First-principles data

## YScIn2N4 (space group Pmm2), +0.8% uniaxial strain along [100]
PET-OMat-S (machine-learned potential) results
volume per atom: 13.2 A^3/atom

## Sc2AlGaN4 (space group Cm)
DFT (PBEsol) results
volume per atom: 10.1 A^3/atom

## MgSiO3 (space group C2/m)
MACE-MPA-0 (machine-learned potential) results
volume per atom: 10.4 A^3/atom
observed: MgSiO3 (Pbca): volume 10.43 Å³/atom (diffraction)

## ordered GaP0.5As0.25Sb0.25 (space group P-42m)
GFN1-xTB (tight binding) results
volume per atom: 24.3 A^3/atom

## CrFeNiZn (space group P4mm)
PW91 results
volume per atom: 12.9 A^3/atom

## CoNiSi2 (space group Pmn21)
PW91 results
volume per atom: 12.1 A^3/atom

## AlN (space group Fm-3m), biaxially strained by +2% in the (111) plane
MACE-MPA-0 (machine-learned potential) results
volume per atom: 8.6 A^3/atom
observed: unstrained AlN (P63mc): volume 10.43 Å³/atom (diffraction)

## W2Mo (space group Cmme)
PET-MAD-S 1.6 (machine-learned potential) results
volume per atom: 15.9 A^3/atom

## B2 FeAl
MEAM (force field) results
volume per atom: 12.4 A^3/atom
observed: volume 12.32 Å³/atom (diffraction)

## Mn3SeTe2 (space group P-3m1)
MACE-MPA-0 (machine-learned potential) results
volume per atom: 22.7 A^3/atom

## VPtS2Se2 (space group P-3m1)
r2SCAN+rVV10 results
volume per atom: 19.5 A^3/atom

## wurtzite SnC (space group P63mc), +0.75% biaxial strain in the (0001) plane
DFT (PBEsol) results
volume per atom: 16.2 A^3/atom

## ordered ZnS0.8Te0.2 (space group I-4m2), biaxially strained by +1% in the (001) plane
PET-OMAD-S (machine-learned potential) results
volume per atom: 21.0 A^3/atom

## CuPt-ordered In0.5Ga0.5Sb
DFT (PBE) results
volume per atom: 33.3 A^3/atom

## full-Heusler MnPd2Sb, +0.8% uniaxial strain parallel to [001]
MACE-MPA-0 (machine-learned potential) results
volume per atom: 17.0 A^3/atom
observed: unstrained MnPd2Sb (Fm-3m): volume 16.57 Å³/atom (diffraction)

## half-Heusler YPtBi
MACE-MPA-0 (machine-learned potential) results
volume per atom: 25.5 A^3/atom